According to LDA, Al2CuRu (Cmmm) has a volume per atom of 12.7 Å3/atom.
At the PET-OMAD-S (machine-learned potential) level, NiSc (R-3m) shows a volume per atom of 15.2 Å3/atom. In the lab, NiSc (Pm-3m) shows a volume of 15.94 Å³/atom (diffraction).
According to r2SCAN, CuInSSe (Cc) has a volume per atom of 22.8 Å3/atom.
According to PBEsol, ordered Si0.5Ge0.5 (P3m1) (at 4.5 GPa) has a calculated E_g (direct) of 0.800 eV.
According to optB88-vdW, Cd2AuZr (P4/mmm) has an electronic DOS in a window of about ±0.2 eV centered on the Fermi energy of 0.860 states/eV per atom and an average electron speed at the Fermi level of 4.200 10⁵ m/s.
According to PBEsol, NbTaBaO6 (Cm) has a v_t (polycrystal) of 2.647 km/s and a θ_D from elastic constants of 353.0 K.
According to PBEsol, HfAg2BaS4 (I222) has a volume per atom of 24.0 Å3/atom.
According to HSE06, Zn2Ti3Si (P4/mmm) has a volume per atom of 15.0 Å3/atom.
According to PBEsol, Pd2La2GeAs (P-6m2) (at 1 GPa) has an electronic DOS in a window of about ±0.2 eV centered on the Fermi energy of 0.592 states/eV per atom.
At the SCAN level, ordered MoS0.75Se0.25Te (P3m1) shows a calculated bandgap energy of 0.00 eV.
At the HSE06 level, BiCdCsBr6 (P312) shows a calculated bandgap energy of 4.43 eV.
According to r²SCAN+D3(BJ), ordered In0.5Ga0.5S0.75Se0.25 (Cm) (+3% biaxial strain in the (100) plane) has a lattice parameter a of 15.96 angstrom, a lattice parameter b of 3.871 angstrom, a length of lattice vector c of 6.725 angstrom, a mass density of 4.392 g/cm³, an average distance from each atom to its closest neighbor of 2.414 angstrom and a distance from gallium to the closest atom in its first coordination shell of 2.329 angstrom.
At the r2SCAN level, Nb3Cu (Pm-3n) shows an electronic DOS in a window of about ±0.2 eV centered on the Fermi energy of 1.334 states/eV per atom, a G_H of 68.11 GPa, an aggregate Young's modulus Y (VRH) of 181.1 GPa, an elastic stiffness constant C11 of 311.1 GPa, an elastic stiffness constant C12 of 110.2 GPa and an elastic stiffness constant C44 of 52.26 GPa.
At the MACE-MPA-0 (machine-learned potential) level, AgCuScNaCl6 (R3) (remark: doubtful: the cell and its end members may not have kept one structure) shows a formation energy referenced to the R3 phases of NaScAg2Cl6 and NaScCu2Cl6 of 5.999 meV per atom.
At the HSE03 level, Sn3Si6C (Imm2) (at 1 GPa) shows a volume per atom of 21.5 Å3/atom.
At the B3LYP level, HP3-silicon(IV) sulfide shows a calculated bandgap energy of 4.69 eV.
According to HSE06, PbB2SnO6 (R-3) has a lowest zone-centre optic mode frequency (negative when imaginary) of 80.10 cm-1.
According to r2SCAN, ordered Hf1.5Zr0.5Pd3Ag (I4mm) has a volume per atom of 17.3 Å3/atom.
At the PET-OMAD-S (machine-learned potential) level, ZnPbSe2 (I-42d) (remark: doubtful: it relaxed to a cell whose proportions differ from the given one's by over 8%; without LO-TO splitting) shows a highest optical phonon frequency at Γ of 224 cm-1.
According to r2SCAN, CdMg2TeSe2 (P2_1) has an orientationally averaged electronic relative permittivity ε_r,∞ of 5.114 and a mean long-wavelength refractive index of 2.261.
According to PBEsol, rhombohedral LaAlO3 (R-3c) (-3% biaxial strain in the (0001) plane) has a volume per atom of 10.3 Å3/atom. In the lab, unstrained LaAlO3 (R-3c) shows a volume of 11.05 Å³/atom (diffraction).
At the PET-MAD-S 1.6 (machine-learned potential) level, nickel monogermanide (NiGe) (P4/nmm) (-1.5% biaxial strain in the (110) plane) shows an energy relative to the unstrained structure of 6.072 meV per atom and a half-trace of the in-plane stress tensor (compression negative) of -5.143 GPa.
According to PBEsol, Ta2CuAl (I4/mmm) has a bulk modulus B of 179 GPa.
According to PBEsol, ordered MgSe0.4Te0.6 (I-4m2) (on the lattice of Mg5S2Te3) (remark: without LO-TO splitting) has a highest optical phonon frequency at Γ of 308 cm-1.
According to HSE06, Pt2YCa (C2) has a calculated bandgap energy of 0.00 eV.
At the WC level, HfCaSb (P4/nmm) shows an electronic DOS in a window of about ±0.2 eV centered on the Fermi energy of 0.373 states/eV per atom.
At the MACE-MPA-0 (machine-learned potential) level, Al4Ni2ScLa (Amm2) shows a ΔE_f of -0.58 eV atom⁻¹.
At the PBEsol level, HfSn2PtS8 (C2/m) (+3% biaxial strain in the (100) plane, other dimensions held) shows a lowest zone-centre optic mode frequency (negative when imaginary) of -56.35 cm-1.
At the MN12-SX level, Si4C3Ge (I-42m) (+1% uniaxial strain along [110]) shows a calculated bandgap energy of 0.93 eV.
According to PET-MAD-S 1.6 (machine-learned potential), AgLaF4 (P4/mmm) has an elastic stiffness constant C44 of 15.20 GPa, an isotropic Poisson ratio (VRH) of 0.349, a longitudinal sound velocity v_l (polycrystalline) of 4.291 km/s, a v_t (polycrystal) of 2.068 km/s and a θ_D from elastic constants of 275.7 K.
According to rSCAN, TiHf2Si6 (C222) has a ΔE_f of -0.46 eV atom⁻¹.
According to r2SCAN, AuNb2C (R-3m) (+1.5% biaxial strain in the (10-10) plane, other dimensions held) has a lowest zone-centre optic mode frequency (negative when imaginary) of 67.85 cm-1.